Calculated properties

At the hybrid DFT (HSE06) level, a (100) slab of Sr$_{4}$SbTe$_{2}$Cl (space group I4/mmm) (slab thickness = 16.3 Å) shows a theoretical band-gap energy of 1.75 eV.
According to PBEsol+DMFT, the (110) surface of MoCo8 (space group I4/mmm) (15.8 Å film) has a theoretical band-gap energy of 0.00 eV.
According to optPBE-vdW, a sheet of HfSn2S3Se3 (space group R3) (2 layers) has a theoretical band-gap energy of 0.36 eV.
According to DFT (r2SCAN), a (110) slab of In$_{2}$V$_{2}$O$_{7}$ (space group C2/m) (slab thickness = 5.1 Å) has a theoretical band-gap energy of 0.00 eV.
According to hybrid DFT (HSE06), Sr$_{2}$WO$_{5}$ (space group C2) has a theoretical band-gap energy of 4.82 eV. In experiments on Sr2WO5 (Pna21), the band gap is 4.0 eV (powder, UV-vis diffuse reflectance).
According to WC, a (10$\bar{1}$0) slab of Fe$_{2}$Co$_{2}$PtNi (space group P$\bar{3}$m1) (slab thickness = 7.0 Å) has a theoretical band-gap energy of 0.00 eV.
According to rVV10, an atomically thin sheet of VSn$_{2}$PtS$_{8}$ (space group Cm) (1 ML) has a theoretical band-gap energy of 0.34 eV.
At the GAM level, ScZrNi$_{2}$ (space group Fm$\bar{3}$m) shows a theoretical band-gap energy of 0.00 eV.
According to HSE12, a (010) slab of InGa$_{3}$AlP$_{5}$ (space group Cm) (slab thickness = 5.9 Å) has a theoretical band-gap energy of 1.44 eV.
At the HISS level, a (110) slab of BaCuBi (space group I4$_{1}$md) (slab thickness = 5.0 Å) shows a theoretical band-gap energy of 0.76 eV.
At the hybrid DFT (HSE06) level, a (010) slab of Gd$_{2}$B$_{3}$C$_{2}$ (space group Cmmm) (slab thickness = 6.8 Å) shows a theoretical band-gap energy of 0.00 eV.
According to DFT (PBEsol), Mg$_{3}$Sc$_{4}$Ru (space group P4/mmm) has a theoretical band-gap energy of 0.00 eV.